In experiments on Na2H4BO4Cl (P4/nmm), the volume is 10.64 Å³/atom (diffraction). Calculations on tetragonal Na2H4BO4Cl (P4/nmm, #129) with HSE06 yield a mean atomic volume of 10.6 Å^3/atom.
With r²SCAN, we obtain for cubic NbMnNiGa (F-43m, #216) a mean atomic volume of 13.1 Å^3/atom.
With PBEsol, we obtain for rhombohedral Rh3Ga2Al2 (R-3m, #166) a mean atomic volume of 14.6 Å^3/atom.
Calculations on trigonal BaRhBiO6 (P312, #149) with PBEsol yield a mean atomic volume of 16.0 Å^3/atom.
Calculations on NiAg2Cu4 (I4mm) with PBEsol yield a mean atomic volume of 12.7 Å^3/atom.
With PBEsol+SOC, we obtain for orthorhombic La2AlSi (Amm2, #38) a mean atomic volume of 26.3 Å^3/atom.
With PBEsol, we obtain for cubic AgBC4N4 (P-43m, #215) a mean atomic volume of 18.4 Å^3/atom.
Calculations on Hf5PtZn4 (P4/mmm) with PBEsol yield a mean atomic volume of 17.4 Å^3/atom.
Calculations on YbNi4As2 (P42/mnm) with r²SCAN yield a mean atomic volume of 13.7 Å^3/atom.
Calculations on Zn2HfSnO6 (P21/c) with PBEsol yield a mean atomic volume of 11.1 Å^3/atom.
With SevenNet-0 (machine-learned potential), we obtain for monoclinic Tl2ReCl2Br4 (C2/m, #12) (remark: not the ground state; doubtful: it relaxed to a cell whose proportions differ from the given one's by over 8%) a mean atomic volume of 34.0 Å^3/atom.
With r²SCAN, we obtain for VMnRuZn (F-43m) (remark: doubtful) a mean atomic volume of 13.4 Å^3/atom.